* Zr2Rh4AlBi [R-3m]: TPSS DOS near E_F (about ±0.2 eV) 0.398 states/eV per atom
* aluminium tantalate [Cmmm], under 3 GPa: DFT (PBEsol) lowest zone-center optical phonon frequency (negative if imaginary) 115.7 cm^-1
* TiPtPd2Si4 [Pm]: DFT (PBEsol) volume per atom 14.9 Å³/atom
* ScIn3Ga2P6 [Cm]: DFT (PBEsol) volume per atom 23.6 Å³/atom
* ordered Nb0.5Ta0.5 [Cmmm]: DFT (PBE) DOS near E_F (about ±0.2 eV) 1.382 states/eV per atom, average v_F 5.433 10⁵ m/s
* MnVC2 [P-6m2], ε_[0001] = -2%, uniaxial: DFT (PBEsol) mean ε_trans 0.566 %
* strontium metaplumbate [Pm-3m]: DFT (PBEsol) (remark: doubtful) DOS near E_F (about ±0.2 eV) 0.083 states/eV per atom
* ordered PbZr0.5Ti0.5O3 [I4mm]: DFT (PBE) (remark: doubtful: it includes the strain energy of another functional's geometry) ΔH_f -2.37 eV atom⁻¹
* ordered Na0.5Li0.5Ta0.5Nb0.5O3 [R3], +1% [1-100] uniaxial strain, lateral dimensions fixed: DFT (PBE) average nearest-neighbor distance 1.982 angstrom, shortest bond length from O to its first coordination sphere 1.898 angstrom, largest O–ligand distance in the first coordination shell 2.350 angstrom
* Pd3Pb2S2 [R-3m]: PET-MAD-S 1.6 (machine-learned potential) volume per atom 20.9 Å³/atom
* wolfram [Fm-3m]: r2SCAN meta-GGA volume per atom 16.3 Å³/atom; vs experiment: W (Im-3m): volume 15.85 Å³/atom (298 K, diffraction)
* ordered Ba0.5Sr0.5Hf0.5Zr0.5O3 [F-43m]: RPBE calculated smallest direct gap 3.553 eV
* V2ZrTiN4 [Pmm2]: PET-OMat-S (machine-learned potential) (remark: without LO-TO splitting) highest-frequency Γ mode without LO–TO splitting 591 cm^-1
* RhCoAl2 [P4/mmm]: DFT (PBEsol) ΔH_f -0.85 eV atom⁻¹
* Co3Cu [P-6m2]: DFT (PBEsol) lowest zone-center optical phonon frequency (negative if imaginary) 92.04 cm^-1
* strontium titanium oxide [P4mm]: DFT (PBE) lowest zone-center optical phonon frequency (negative if imaginary) -73.34 cm^-1